First-principles data

* KGa(SO$_{4}$)$_{2}$ [C2/m, #12]: HSE06 computed least direct gap 6.88 eV
* MgGaAlO$_{4}$ [Imma, #74]: HSE06 computed least direct gap 5.30 eV
* MgGa$_{2}$GeN$_{4}$ [I$\bar{4}$2m, #121]: HSE06 computed least direct gap 3.40 eV, computed band gap with spin-orbit coupling 3.40 eV
* scheelite-type CaMoO4 [I41/a]: HSE06 computed least direct gap 4.87 eV, computed band gap with spin-orbit coupling 4.87 eV; vs experimental value: band gap 4.5 eV (tetragonal scheelite, single crystal, optical absorption)
* Y$_{2}$O$_{2}$Te [I4/mmm, #139]: HSE06 computed least direct gap 3.03 eV, computed band gap with spin-orbit coupling 1.63 eV
* RbAuTe [Pmma, #51]: r2SCANh computed least direct gap 1.71 eV, computed band gap with spin-orbit coupling 1.58 eV, density 6.12 g/cm³, energy above competing phases -67 meV/atom
* KVOF4 [P21/c]: r2SCAN computed least direct gap 3.81 eV
* Y$_{2}$Ti$_{3}$O$_{9}$ [Pnma, #62]: HSE06 computed least direct gap 3.91 eV
* A-type La$_{2}$O$_{3}$: HSE06 computed least direct gap 5.42 eV, computed band gap with spin-orbit coupling 5.27 eV; vs experimental value: band gap 6.0 eV; La2O3 (C-form, Ia-3): optical gap 5.6 eV (film, onset of strong absorption, UV absorption edge)
* BaCaNdBiO$_{6}$ [P$\bar{1}$, #2]: HSE06 (remark: 4f levels left out) computed least direct gap 3.72 eV, computed band gap with spin-orbit coupling 3.49 eV
* ilmenite-type LiNbO$_{3}$: HSE06 computed least direct gap 5.50 eV, computed band gap with spin-orbit coupling 5.50 eV; vs experimental value: LiNbO3 (R3c): smallest direct gap 3.9 eV (single crystal, 298 K, direct transition); LiNbO3 (trigonal, R3c): band gap 4.2 eV (single crystal)
* Cd$_{4}$TeSe$_{2}$S [I$\bar{4}$2m, #121]: HSE06 computed least direct gap 1.56 eV
* CaSc$_{2}$S$_{4}$ [Pnma, #62]: HSE06 computed least direct gap 2.26 eV
* LuScSiO$_{5}$ [C2/c, #15]: HSE06 computed least direct gap 6.63 eV
* AgMg$_{2}$GaS$_{4}$ [I$\bar{4}$2m, #121]: HSE06 computed least direct gap 3.37 eV
* ScB$_{3}$O$_{6}$ [C2, #5]: HSE06 computed least direct gap 6.54 eV, density 2.49 g/cm³, energy above competing phases 18 meV/atom
* Ba$_{3}$In(BO$_{3}$)$_{3}$ [R$\bar{3}$, #148]: HSE06 computed least direct gap 5.62 eV
* tetragonal Y$_{2}$Ge$_{2}$O$_{7}$: HSE06 computed least direct gap 5.83 eV, computed band gap with spin-orbit coupling 5.82 eV
* Cu$_{3}$TaTe$_{2}$S$_{2}$ [Cmm2, #35]: HSE06+D3 computed least direct gap 2.35 eV, computed band gap with spin-orbit coupling 1.76 eV, density 6.45 g/cm³, energy above competing phases 100 meV/atom
* wurtzite-stannite Cu$_{2}$MnSiSe$_{4}$: HSE06 computed least direct gap 2.14 eV
* Ruddlesden–Popper Sr3Ti2O7 [I4/mmm], no spin: r2SCAN computed least direct gap 2.62 eV
* MnWO4 [P2/c]: r2SCAN+U computed least direct gap 2.68 eV
* CsLiZn3O4 [Cm]: HSE06 computed least direct gap 3.52 eV, computed band gap with spin-orbit coupling 3.52 eV, density 5.57 g/cm³, energy above competing phases 32 meV/atom
* diamond-cubic Ge: HSE06 computed least direct gap 0.77 eV
* Mg$_{2}$In$_{2}$Se$_{4}$S [P$\bar{3}$m1, #164]: HSE06+D3 computed least direct gap 1.79 eV, computed band gap with spin-orbit coupling 1.66 eV, density 4.86 g/cm³, energy above competing phases 38 meV/atom
* pyrite-type GeN2 [Pa-3]: HSE06 computed least direct gap 4.46 eV, computed band gap with spin-orbit coupling 3.93 eV
* CdAs$_{2}$ [P2$_{1}$/c, #14]: HSE06 computed least direct gap 0.63 eV
* LaZnPO [P4/nmm]: HSE06 computed least direct gap 1.48 eV, computed band gap with spin-orbit coupling 1.44 eV, density 5.73 g/cm³, energy above competing phases -102 meV/atom; vs experimental value: band gap 1.5 eV (approximate)
* TiP$_{2}$S$_{6}$ [Fdd2, #43]: HSE06 computed least direct gap 2.36 eV
* α-GaGeTe: r2SCAN+rVV10 computed least direct gap 0.51 eV, computed band gap with spin-orbit coupling 0.44 eV
* Ca2CdAs2 [Cmc21]: HSE06+D3 computed least direct gap 1.60 eV, computed band gap with spin-orbit coupling 1.43 eV, density 4.79 g/cm³, energy above competing phases -40 meV/atom; vs experimental value: band gap 1.0 eV (UV/vis absorption)
* olivine-type Mn$_{2}$SiS$_{4}$ [Pnma, #62]: HSE06 computed least direct gap 2.47 eV